DFT results

lead hafnium titanium oxide (Pb$_3$HfTi$_2$O$_9$) (Cm)
functional: SevenNet-l3i5+D3(BJ) (machine-learned potential)
V/N: 13.2 A^3/atom

SnSi3 (Fmm2)
functional: optB88-vdW
V/N: 25.8 A^3/atom

barium strontium copper oxide (BaSrCuO$_3$) (C2/m), C2/m-ordered, unlike-pair fraction 56%
functional: SevenNet-l3i5 (machine-learned potential)
V/N: 16.3 A^3/atom

Fe-Sn compound Fe$_3$Sn (Fm$\bar{3}$m)
functional: DFT-PBEsol
V/N: 12.9 A^3/atom
measured: Fe3Sn (P63/mmc): volume 13.98 Å³/atom (diffraction)

CsTlCl$_3$ (cesium thallium trichloride) (Fm$\bar{3}$m), +2% [111] uniaxial strain
functional: DFT-r2SCAN
V/N: 35.0 A^3/atom

La$_2$O$_3$ (lanthanum oxide) (P6/mmm), +2% isotropic strain within the (0001) plane
functional: DFT-r2SCAN
V/N: 23.6 A^3/atom
measured: unstrained La2O3 (Ia-3): volume 18.62 Å³/atom (diffraction)

barium lanthanum bismuth chloride (BaLaBiCl$_8$) (C2)
functional: DFT-PBEsol
V/N: 25.7 A^3/atom

Zn$_6$Hg$_2$S$_7$Se (P3m1), -1% isotropic strain within the (11$\bar{2}$0) plane
functional: SevenNet-0 (machine-learned potential)
V/N: 22.0 A^3/atom